Computed values

With r²SCAN+rVV10, we obtain for monoclinic Pb2FeBiO6(010) surface (No. 12) (11.3 Å thick) (remark: not the ground state) a computed band gap of 0.97 eV.
With HSE06, we obtain for Cl substituting for I (6-fold site) in AgHgSI (Pmma) (1 in 8) a computed widest gap near the Fermi level of 2.299 eV and a computed gap between filled and empty levels of 2.299 eV.
With MACE-MPA-0 (machine-learned potential), we obtain for Co5InAl4 (P4/mmm) a volume of 12.3 Å³ per atom.
Calculations on C substituting for P (next to 4 Nb, 4 P and 1 Ta) in TaNbSi2P2 (P4mm) (1 in 16) with PBEsol yield a substitution energy of 3.41 eV.
Calculations on chalcopyrite magnesium silicon arsenide with HSE06 yield a bulk modulus of 67 GPa.
With MACE-MPA-0 (machine-learned potential), we obtain for tetragonal HfZrTiSiO8 (No. 82) a volume of 10.6 Å³ per atom.
With EAM (force field), we obtain for tetragonal MgZrAg(110) surface (No. 129) (11.6 Å thick) a surface energy of 0.98 J/m².
With LDA, we obtain for cubic TiV2Ru(110) surface (No. 216) (4.2 Å thick) (remark: doubtful: it includes the strain energy of another functional's geometry) a surface energy of 2.84 J/m².
With LDA, we obtain for tetragonal RhSn4 (No. 125) (remark: doubtful: it includes the strain energy of another functional's geometry) a formation energy of -0.30 eV per atom.
With HSE06, we obtain for monoclinic Pd4Cu3Sn2(001) surface (No. 12) (15.9 Å thick) a density of states within about 0.2 eV of the Fermi level of 0.317 states/eV per atom.
Calculations on a (010) slab of Ca2Pt2Cd (≈9 Å thick, Pt → Pd substitution at the outermost Pt sites) with PBEsol yield a density of states within about 0.2 eV of the Fermi level of 0.405 states/eV per atom.
With N12-SX, we obtain for cubic CrAsSe (No. 198) a computed widest gap near the Fermi level of 1.861 eV, a computed gap between filled and empty levels of 1.861 eV and a largest spin moment on one atom of 2.904 μB.
With PBEsol, we obtain for a copper-on-silicon substitution in tetragonal diplatinum silicide (No. 139) (site fraction 1/8) (remark: doubtful: the cell's symmetry or starting geometry may have kept it from a lower structure) a substitution energy of 1.74 eV.
With HSE06, we obtain for a bismuth-on-tellurium substitution in trigonal ordered MoS0.5SeTe0.5 (No. 156) (site fraction 1/4) (remark: doubtful: a missing or small moment may come from starting with too little spin, or none) a net spin moment of the cell of 0.000 μB and a largest spin moment on one atom of 0.000 μB.
Calculations on In4GaAs5 (R3m) with PBEsol (remark: without LO-TO splitting) yield a highest zone-center phonon frequency of 245 cm⁻¹. As measured, In0.8Ga0.2As (alloy, F-43m) has a highest zone-centre phonon of 250 cm⁻¹ (far-infrared reflectivity).
Calculations on trigonal KMgSbCl6(11-20) surface (No. 149) (10.0 Å thick) with HSE06 yield a computed smallest direct gap of 4.248 eV.
Calculations on a vanadium-on-niobium substitution in cubic K2NbSnO6 (No. 225) (site fraction 1/4) with HSE06 yield a density of states within about 0.4 eV of the Fermi level of 0.211 states/eV per atom, a spin polarisation near the Fermi level of -92.71 %, a net spin moment of the cell of 4 μB and a largest spin moment on one atom of 0.369 μB.
With SevenNet-0 (machine-learned potential), we obtain for CsPSSe2 (Immm) (remark: without LO-TO splitting) a highest zone-center phonon frequency of 406 cm⁻¹.
With r²SCAN, we obtain for rhombohedral SrCa2Zn2Ga2(11-20) surface (No. 166) (11.2 Å thick) a surface energy of 0.92 J/m².
Calculations on tetragonal Au3InSb2(100) surface (No. 139) (4.0 Å thick) with PBEsol yield a surface energy of 0.56 J/m².
With r²SCAN, we obtain for the (110) surface of Hf5ZrCo4 (P4/mmm) (6.7 Å film) a density of states within about 0.2 eV of the Fermi level of 0.698 states/eV per atom and a largest spin moment on one atom of 1.344 μB.
Calculations on orthorhombic Y3GeTe2(100) surface (No. 71) (8.4 Å thick) with PBEsol yield a computed band gap of 0.00 eV.
Calculations on the (110) surface of La2Ni2O5 (P42/m) (9.3 Å film) with HSE06 yield a mean distance to the nearest neighbour of 2.029 Å, a distance between the film's outermost nuclei of 7.799 Å and a shortest distance between two atoms of 1.863 Å.
With optB88-vdW, we obtain for a molybdenum-on-yttrium substitution in M-yttrium tantalate (site fraction 1/8) a net spin moment of the cell of 3.002 μB and a largest spin moment on one atom of 2.477 μB.